Simulation summary

Formula	Space group	Case	measured	Method	Remark	Result
Cs2KRhF6 (110)	Fm-3m	9.6-Å-thick slab	-	PBEsol	-	surface energy 0.4 J/m2
Cu3In (0001)	P63/mmc	4.3-Å-thick slab	-	PBEsol	-	density of states within about 0.2 eV of the Fermi level 0.425 states/eV per atom
Y2FeC2	C2/m	-	-	HSE06	-	net magnetic moment 0.4 μB/atom
Rb2NaIrCl6 (11-20)	P-3m1	7.0-Å-thick slab	-	PET-OMAD-S+D3(BJ) (machine-learned potential)	-	surface energy 0.3 J/m2
Hf2Ti2CN3	P4/mmm	neutral Hf-on-Ti antisite defect, 32-atom host supercell	-	r2SCAN	-	density of states within about 0.4 eV of the Fermi level 0.340 states/eV per atom
Sc5Al3	C2/m	-	-	HSE06	-	density of states within about 0.4 eV of the Fermi level 0.656 states/eV per atom
MnFe3Co3Pt	P4mm	substitutional Ni on the Mn site, 1/4 substitution	-	PBEsol	not the ground state	density of states within about 0.4 eV of the Fermi level 1.268 states/eV per atom; spin polarisation near the Fermi level -11.28 %; net spin moment of the cell 59.13 μB; largest spin moment on one atom 2.933 μB
USbS (100)	P4/nmm	4.0-Å-thick slab	-	LDA	doubtful: it includes the strain energy of another functional's geometry	surface energy 1.0 J/m2
ZrRhZnIn	F-43m	substitutional Ta on the Zr site, 1/8 substitution	-	HSEsol	-	density of states within about 0.4 eV of the Fermi level 0.198 states/eV per atom
ScBi2SbTe6	Pm	two-dimensional crystal, 1L nanosheet	-	LDA	doubtful	mean electron effective mass 0.17 m_e
NaIn3	Pm-3m	neutral In vacancy, 32-atom cell, In-rich	-	MACE-MPA-0 (machine-learned potential)	-	formation energy 0.5 eV
YTaGe	I4/mmm	neutral Ge-on-Ta antisite defect, vs. pure elements, 30 atoms/cell	-	WC	doubtful: it includes the strain energy of another functional's geometry	formation energy 0.1 eV
Li4Ag3	I4/mmm	-	-	r2SCAN	-	lattice constant a 3.254 Å; lattice constant c 20.76 Å; density 5.311 g/cm³; mean distance to the nearest neighbour 2.720 Å; mean distance from Li to its 14 nearest neighbours 2.920 Å
V5Mo (100)	Cmmm	8.5-Å-thick slab	-	LDA	-	work function 4.9 eV
YLu5Ru4Ni2	I4/mmm	-	-	PET-OMat-S (machine-learned potential)	-	bulk modulus 111 GPa
ZnTe	F-43m	W substituting for Zn, 1 in 16	-	r2SCAN	-	lattice constant a 6.120 Å; mean distance from the doped site to its 4 nearest neighbours 2.636 Å; change in volume per atom 0.301 %
CaYS2	R-3m	Pb substituting for Ca, 1 in 7	-	r2SCAN	-	lattice constant a 3.950 Å; lattice constant c 19.71 Å; mean distance from the doped site to its 6 nearest neighbours 2.905 Å; change in volume per atom 1.530 %
Fe3Co2Ni3	P3m1	-	-	r2SCAN	-	formation energy 0.0 eV/atom
tin(IV) oxide (SnO2)	Pnma	-	SnO2 (P42/mnm): volume 11.97 Å³/atom (diffraction)	MACE-MPA-0 (machine-learned potential)	-	volume 14 Å³/atom
CrRu3	P63/mmc	(0001) surface, 6.3 Å film	-	PBEsol	-	surface energy 2.9 J/m2
ordered GeSe0.25Te0.75	Pmc21	-	-	HSE06	-	theoretical widest gap near the Fermi level 0.716 eV; theoretical gap between filled and empty levels 0.716 eV
IrO2	P42/mnm	Re substituting for Ir, 1 in 8	-	rMS-RPBEl	doubtful	net spin moment of the cell 0.490 μB
C3S (Ca3SiO5)	P63mc	substitutional F on the O site (site 3 of 3), 1/20 substitution	-	PBEsol	-	net spin moment of the cell 1 μB; largest spin moment on one atom 0.059 μB
Cd2Zn4S3Se3	Pmm2	Te substituting for Se (site 2 of 3), 1 in 6	-	r2SCAN	-	lattice constant a 4.030 Å; lattice constant b 4.045 Å; lattice constant c 17.26 Å; mean distance from the doped site to its 4 nearest neighbours 2.595 Å; change in volume per atom 2.021 %
Zr2ZnGa3	R-3m	substitutional Ti on the Zr site, 1/8 substitution	-	PBEsol	-	substitution energy 0.6 eV
InSnSb	F-43m	-	-	HSEsol	-	theoretical band gap 0.0 eV
Sc15Mo3N16F2	P-1	dopants close together	-	LDA	-	density of states within about 0.4 eV of the Fermi level 0.294 states/eV per atom
LuMn4Al8	C2/m	substitutional Pb on the Al site (14-fold site), 1/16 substitution	-	r2SCAN	-	lattice constant a 10.08 Å; lattice constant b 8.743 Å; lattice constant c 4.913 Å; mean distance from the doped site to its 14 nearest neighbours 2.930 Å; change in volume per atom 2.617 %
Co3Ni (10-10)	P63/mmc	8.5-Å-thick slab	-	r2SCAN	doubtful: it includes the strain energy of another functional's geometry	surface energy 2.4 J/m2
KV2Br2Cl4	C2	-	-	SevenNet-0 (machine-learned potential)	-	shear modulus (Hill average) 4.98 GPa; Young's modulus (Hill average) 13.48 GPa; highest zone-centre vibration of the computed cell 265.8 cm⁻¹; energy of mixing from KV2Cl6 and KV2Br6 in the P-31m structure -1.512 meV/atom; Poisson's ratio (Hill average) 0.353; longitudinal speed of sound in a polycrystal 2.797 km/s
Ti4AlSiN2 (11-20)	P-6m2	5.9-Å-thick slab	-	HSE12s	-	density of states within about 0.2 eV of the Fermi level 0.387 states/eV per atom
KAgSe	P4/nmm	(100) surface, 17.8 Å film	-	r2SCAN	-	electron affinity 2.8 eV